First-principles data

- ScNbMo₂Fe₂ [Imm2], [010] axis strained uniaxially by -0.5%: SevenNet-l3i5 (machine-learned potential) elastic strain energy 0.137 meV atom⁻¹, axial stress under uniaxial loading (tensile positive) -0.511 GPa
- CeC [Fm-3m]: DFT-PBEsol theoretical density 7.512 g/cm^3, mean nearest-neighbour distance 2.562 Å, a-axis length 5.124 Å, avg. NN distance at the C site (6 neighbors) 2.562 Å; vs expt.: a = 5.135 Å (NaCl type); CeC (phase not stated): density = 7.483 g/cm³ (X-ray)
- orthorhombic Mo₂C: DFT-r2SCAN DOS near E_F (about ±0.4 eV) 0.546 states/eV per atom
- FeB-type MnB: DFT-PBEsol V/N 8.1 A^3/atom; vs expt.: volume = 8.58 Å³/atom (diffraction)
- La2ZnTi3O10 [I-4m2], at 12 GPa: PET-OMat-S (machine-learned potential) V/N 11.6 A^3/atom
- LiGa₃ [Pm-3m]: PET-MAD-S 1.6 (machine-learned potential) V/N 16.3 A^3/atom
- LaAsTe [Pnma], +1.2% biaxial strain in the (001) plane: PBE+D3(BJ) (remark: doubtful: the gap is so narrow that the bands may be crossed or inverted) calculated minimum vertical band gap 0.061 eV
- Sc₂Ga₂Al₃N₇ [Cm]: DFT-PBEsol V/N 9.5 A^3/atom
- As₂Pb₂O₇ [Fd-3m]: DFT-r2SCAN V/N 12.4 A^3/atom
- Cs₂AgYI₆ [P4/mmm]: PET-OMAD-S (machine-learned potential) V/N 43.1 A^3/atom
- MoTe₂ [Pa-3]: LDA (VWN) DOS near E_F (about ±0.4 eV) 0.884 states/eV per atom, spin polarization near the Fermi level -27.99 %, max. atomic spin moment m_s 1.414 μ_B
- NiClI, two-dimensional structure, ε_biax = -1% in plane: vdW-DF2 (remark: doubtful) conduction band minimum below the vacuum level 6.14 eV
- Na₂KVF₆ [Fm-3m]: RPBE calculated VBM–CBM gap 0.00 eV
- ordered Sc₀.₇₅In₀.₂₅N [Cmmm]: DFT-r2SCAN m_e* 0.34 m0
- Au3NbSe4 [P-43m]: DFT-PBEsol lowest ω_opt(Γ) (< 0 if imaginary) 27.24 cm-1
- TaMo [P4/nmm]: EAM (force field) V/N 16.7 A^3/atom
- anatase-type SnO₂: DFT-PBEsol ε_s 9.6; vs expt.: SnO2 (cassiterite, P42/mnm): static permittivity = 14 (natural mineral grains)
- HfAgTeSe [R3m], pressure: 8 GPa: DFT-PBE DOS near E_F (about ±0.2 eV) 0.517 states/eV per atom, Fermi-surface average of v_F 4.901 10⁵ m/s
- MnPtGa [P6₃/mmc], [1-100] axis strained uniaxially by +1%: DFT-PBE DOS near E_F (about ±0.2 eV) 0.575 states/eV per atom, spin polarization near the Fermi level -30.49 %, max. atomic spin moment m_s 3.296 μ_B
- HgZn₂PSb [P4mm]: PBE+D3(BJ) V/N 23.1 A^3/atom
- CsKAgAuCl₆ [P4₂/mmc]: DFT-PBE (remark: doubtful: it includes the strain energy of another functional's geometry) heat of formation -1.04 eV/atom
- hcp Li [P6₃/mmc]: DFT-PBEsol (remark: doubtful) Fermi-surface average of v_F 7.842 10⁵ m/s
- LaAlO₃ [I4/mcm], [001] axis strained uniaxially by +1.5%: DFT-PBE elastic strain energy 1.741 meV atom⁻¹, axial stress under uniaxial loading (tensile positive) 3.474 GPa
- NbSeI2, sheet: DFT (LDA) conduction band minimum below the vacuum level 4.83 eV
- ordered ZnSe₀.₅Te₀.₅ [P3m1], under biaxial strain of +0.75% in the (11-20) plane: DFT (LDA) lowest ω_opt(Γ) (< 0 if imaginary) 44.58 cm-1
- SnAl₂ [P-3m1]: PET-MAD-S 1.6 (machine-learned potential) arithmetic mean of the Voigt and Reuss shear moduli 6.09 GPa, Hill-averaged Young's modulus 17.71 GPa, single-crystal elastic constant C11 77.32 GPa, single-crystal elastic constant C12 53.80 GPa, single-crystal elastic constant C13 53.48 GPa, single-crystal elastic constant C33 96.86 GPa
- Mn₂FeO₆, two-dimensional structure: vdW-DF-cx (remark: not the ground state) net spin moment 0.89 μB per atom
- ordered Hg₀.₅Zn₀.₅Te [P-4m2]: SCAN calculated VBM–CBM gap 0.19 eV
- VHfZrNbO₈ [I-4]: MACE-MPA-0 (machine-learned potential) V/N 11.2 A^3/atom
- SrPbSn₂O₆ [I-42m]: DFT-PBEsol V/N 13.4 A^3/atom
- La₂NiVO₆ [P4/mmm]: DFT-PBEsol (remark: doubtful) net spin moment 0.22 μB per atom
- MgPtZn [Imma]: DFT-PBEsol heat of formation -0.63 eV/atom